| Formula | Symmetry | Case | Method | Remark | VBM depth below vacuum [eV] | experiment |
|---|---|---|---|---|---|---|
| Li2GaAlO4 | C2/m | (010) surface, 4.3 Å film | HSE06@PBE | - | 6.7 | - |
| rocksalt CsCl(001) slab | - | 6.9 Å thick film | LDA | - | 5.9 | CsCl (Pm-3m): ionisation energy 7.71 eV (photoelectric threshold) |
| cotunnite-type SrH2(001) slab | - | 14.4 Å thick film | RPBE | - | 4.3 | - |
| B3 AlAs(110) slab | - | 10.1 Å thick film | PBEsol+D3 | - | 5.3 | AlAs (F-43m): ionisation energy 6 eV |
| 2H-MoTe2 | P63/mmc, hexagonal | 2D sheet, 2 ML | HSE06@PBE | - | 4.9 | MoTe2 (P63/mmc): ionisation energy 4.9 eV ((0001) face, photoemission) |
| In2SeS | P3m1 | sheet, 2 layers | PBE | - | 5.8 | - |
| hexagonal GaInS2 | P63mc, hexagonal | 2D sheet, 3 ML | r2SCAN+D4 | doubtful | 6.6 | - |
| rhombohedral BiSbSTe2 | R3m, rhombohedral | 2D sheet, 2 ML | revPBE+D3 | doubtful | 6.1 | - |
| thortveitite (Sc2Si2O7) | - | (110)-oriented surface, 5.1 Å thick film | PBEsol | - | 6.8 | - |
| Ga6Se5S | - | 2D sheet | PBE+D3(BJ) | doubtful | 5.6 | - |
| Sb2SeTe2 | - | arsenic on the selenium site in a sheet, in-plane biaxial strain ε = +1.2%, substitution fraction 1/7 | HSE06 | - | 5.3 | - |
| alpha-GeTe(11-20) slab | R3m, rhombohedral | 4.2 Å thick film | PBEsol | - | 4.5 | - |
| orthorhombic Ga2In3P4As(010) slab | Imm2, orthorhombic | 4.1 Å thick film | PBEsol | - | 5.0 | - |
| NaTaN2 | R-3m | (11-20) surface, 9.3 Å film | PBEsol | - | 3.8 | - |
| monoclinic AlGa3N3P(010) slab | Cm, monoclinic | 5.0 Å thick film | r2SCAN | - | 5.5 | - |
| alpha-InCuSe2(110) slab | - | 12.2 Å thick film | PBEsol | - | 5.0 | InCuSe2 (I-42d): ionisation energy 5.65 eV (single crystal, (011) face, photoelectron spectroscopy) |
| trigonal AlInAs2(11-20) slab | P3m1, trigonal | 6.2 Å thick film | PBEsol | - | 5.3 | - |
| InP | - | film with its surfaces parallel to the (110) planes, about 10 Å thick, with nitrogen in place of the outermost phosphorus | PBE+D4 | - | 4.8 | - |
| rhombohedral SnPbSe2(11-20) slab | R-3m, rhombohedral | 8.5 Å thick film | PBE | - | 4.5 | - |
| rhombohedral BiSbI6 | R3, rhombohedral | 2D sheet, 2 ML | PBE+D3 | - | 6.1 | - |
| Zn3S2Se | P3m1 | (11-20) surface, 7.7 Å film | HSE06 | - | 6.6 | - |
| monoclinic BiSbS3 | Cm, monoclinic | 2D sheet, 2 ML | PBE+D3(BJ) | doubtful | 5.7 | - |
| monoclinic SnCdNa2Se4(010) slab | C2/m, monoclinic | 6.0 Å thick film | revPBE | - | 4.3 | - |
| rhombohedral BiSbSe2Te | R3m, rhombohedral | 2D sheet, 3 ML | PBEsol+D3(BJ) | - | 5.4 | - |